Calculated properties

DFT-PBE gives tetragonal V4NbC5 in I4/mmm, #139 a volume of 9.5 Å³/atom.

MACE-MPA-0 (machine-learned potential) predicts that tetragonal La2YTi3O9 in P4/mmm, #123 has a volume of 12.2 Å³/atom.

PET-MAD-S 1.6 (machine-learned potential) predicts that trigonal InGa3As2Sb2 in P3m1, #156 ((0001) plane strained biaxially by +2.4%, remaining dimensions unchanged) (remark: without LO-TO splitting) has a highest zone-center phonon of 243 cm-1.

DFT-PBEsol predicts that rhombohedral YAlPAs in R3m, #160 has a static dielectric constant of 12.4.

PBE+U gives triclinic Fe4SiO8 in P-1, #2 a volume of 11.3 Å³/atom.

DFT-r2SCAN predicts that monoclinic HfZrV2Si4 in Pm, #6 has a density of states within about 0.2 eV of the Fermi level of 0.570 states/eV per atom.

EAM (force field) predicts that orthorhombic Fe3PtPdNi in Pmm2, #25 has a bulk modulus of 159 GPa.

DFT-r2SCAN gives K3NiVO4 in Cmcm a largest spin moment on one atom of 0.990 μB.

r2SCANh gives CdCuV2O7 in C2 a magnetic moment of 0.09 μB/atom.

PET-MAD-S 1.6 (machine-learned potential) gives MgV2O6 in C2/m (-1.6% uniaxial strain along [100]) a volume of 13.1 Å³/atom. As measured, unstrained MgV2O6 (C2/m) has a volume of 11.28 Å³/atom (diffraction).

rSCAN predicts that Ta6O13 in C2/m (+2.4% biaxial strain in the (001) plane, other dimensions held) has a computed band gap of 0.00 eV.

SevenNet-0 (machine-learned potential) gives orthorhombic Pt3Cd3AlAs in Pmm2, #25 a lowest optical phonon at the zone centre (negative if imaginary) of -47.18 cm⁻¹.

WC gives Al4Sb3P in P-43m a computed smallest direct gap of 0.912 eV.

rev-vdW-DF2 gives monoclinic Pb7GeO8 in Cm, #8 (+2% (001) biaxial strain) a lattice constant a of 5.197 Å, a lattice constant b of 5.030 Å, a lattice constant c of 23.18 Å, a density of 9.047 g/cm³, a mean distance to the nearest neighbour of 2.184 Å and a shortest distance from Ge to its first shell of neighbours of 1.880 Å.

DFT-PBEsol gives rhombohedral MgZnGaAl3O8 in R3m, #160 (+0.8% (0001) biaxial strain) a volume of 9.8 Å³/atom.

PBE+D3(BJ) gives cinnabar-type HgO (+1.5% [1-100] uniaxial strain) a volume of 17.0 Å³/atom. Measurements on unstrained HgO (Imm2) find a volume of 16.13 Å³/atom (diffraction).

DFT-PBEsol predicts that Hg2Zn4Se3Te3 in P3m1 (+2.25% shear strain between [11-20] and [0001]) has a lowest optical phonon at the zone centre (negative if imaginary) of 18.92 cm⁻¹.

DFT-PBEsol predicts that orthorhombic ZrNbCu2 in Amm2, #38 has a computed band gap of 0.00 eV.

PBE+D3(BJ) gives monoclinic AlSbP2Br2 in P2/m, #10 a computed band gap of 0.00 eV.

GW (G0W0 from PBE) predicts that W4S5Se3 in Pm has a computed band gap of 1.22 eV.

DFT-PBE predicts that monoclinic TaHfC2 in C2/m, #12 has a mean distance from the Hf site to its 6 nearest neighbours of 2.302 Å.

DFT (LDA) predicts that orthorhombic Fe3Co in Cmmm, #65 (-1.5% [001] uniaxial strain) has a longest distance from Co to its first shell of neighbours of 2.389 Å and a mean transverse strain of 0.428 %.

DFT-PBEsol gives calcite-type ScBO3 (+1.2% shear, axes [0001] and [1-100]) a computed smallest direct gap of 4.216 eV.

PBE+U gives Na2MgCrF7 in Imma a formation energy of -3.30 eV/atom.

DFT-PBE gives orthorhombic PtNiSi2 in Pmc2_1, #26 (-1.6% (100) biaxial strain) a volume of 13.6 Å³/atom.

PBE+D3(BJ) predicts that trigonal InBNP in P3m1, #156 has a density of 4.412 g/cm³, a mean distance to the nearest neighbour of 1.986 Å, a lattice constant a of 3.362 Å, a lattice constant c of 6.559 Å and a mean distance from the In site to its 3 nearest neighbours of 2.029 Å.

DFT-PBEsol predicts that orthorhombic KLaRu2O6 in Amm2, #38 (+3.6% (001) biaxial strain) has an energy relative to the unstrained cell of 32.63 meV/atom and a mean in-plane stress, positive in tension of 11.77 GPa.

rigid-ion Morse (force field) gives Sr2CaO3 in P-3m1 an elastic constant C44 of 65.93 GPa, a Poisson's ratio (Hill average) of 0.270, a longitudinal speed of sound in a polycrystal of 5.742 km/s, a transverse speed of sound in a polycrystal of 3.224 km/s and an elastic Debye temperature of 425.9 K.

DFT-PBEsol predicts that orthorhombic Sn2BiTaO6 in Amm2, #38 has a hole mass (harmonic mean over directions) of 0.662 m_e.

rev-vdW-DF2 predicts that MgGeO2 in Cmc21 has an electron effective mass of 0.42 m_e.

DFT (LDA) gives cubic MnSi in Pm-3m, #221 a volume of 10.4 Å³/atom. Experimentally, MnSi (P213) has a volume of 11.82 Å³/atom (diffraction).

r2SCAN+rVV10 gives rhombohedral Sn2SeO3 in R-3m, #166 an electron effective mass of 0.27 m_e.